formula  symmetry  theory  formation energy [eV per atom]  observed
alpha-ZnP2O6  C2/c  r²SCAN  -2.22  ZnP2O6 (phase not stated): formation enthalpy = -497.9 kcal/mol, or -2.399 eV/atom (single crystal, 298.15 K)
BaHg2In2  I4/mmm  r²SCAN  -0.49  -
BeAlON  Pca2_1  r²SCAN  -2.20  -
Cu2CdO4  P2/c  r2SCAN+rVV10  -0.80  -
L12 FeNi3  -  r²SCAN  -0.13  -
BaHfTe2Se  Pnma  r2SCAN+rVV10  -1.60  -
YCo4Ni8  I4/mmm  r²SCAN  -0.08  -
KScTe2  P63/mmc  r2SCAN+rVV10  -1.48  -
Pd4SbTe7  P3m1  vdW-DF-cx  -0.34  -
MnZnAs  P21/m  r²SCAN  -0.24  -
La10Co2Si5  I422  r²SCAN  -0.48  -
TlNiO3  P2_1/c  r2SCAN+U  -0.89  -
LiCuTe  P4/nmm  r²SCAN  -0.60  -
tetragonal AgO  -  PBE  -0.06  AgO (P21/c): formation enthalpy = -12 kJ/mol (at 298 K)
Na2CaO2  P-3m1  r²SCAN  -2.04  -
KNi5Sb2  R-3m  r2SCAN+rVV10  -0.16  -
Ni3Ga3Ge4  I4mm  r²SCAN  -0.10  -
Rb2CeCl6  Fm-3m  PBE  -2.06  -
LiCuIn2Te4  I-4  r2SCAN+rVV10  -0.53  -
ZrTl3  Pm-3m  r²SCAN  0.06  -
CsCo3S4  Ima2  r²SCAN  -0.66  -
TaNiP2  Pnma  PBE  -0.72  -
ZrNiH  Cmcm  PBE  -0.46  -
A-site-ordered perovskite AgCu3V4O12  -  r²SCAN  -1.85  -
SnTaS2  P63/mmc  r²SCAN  -0.94  -
AgFe2VO6  C2  PBE  -1.48  -
LaSeF  P6_3/mmc  HSE06  -3.23  -
CsBiInF7  Amm2  HSE06  -2.63  -
Tl2BeSe4  I-42m  r2SCAN+rVV10  -0.31  -
BaCuB2O5  C2  r²SCAN  -2.41  -
Co2SbAs5  C2/m  PBE  -0.25  -
Mn6FeOsIr2  I41md  r²SCAN  -0.24  -